Calculated properties

Cd2CaP2 (space group P-3m1)
functional: HSE06@PBE
theoretical band gap: 1.69 eV
experiment: band gap = 1.58 eV (powder, photoluminescence)

Zn2SSe (space group P3m1), +0.8% equibiaxial strain in (0001)
functional: DFT-PBEsol
cell length a: 3.906 Å
lattice constant c: 6.339 Å
theoretical density: 4.794 g/cm³
⟨dNN⟩: 2.355 Å
shortest Se–neighbor distance in the first coordination shell: 2.418 Å
distance from Se to its farthest first-shell neighbor: 2.446 Å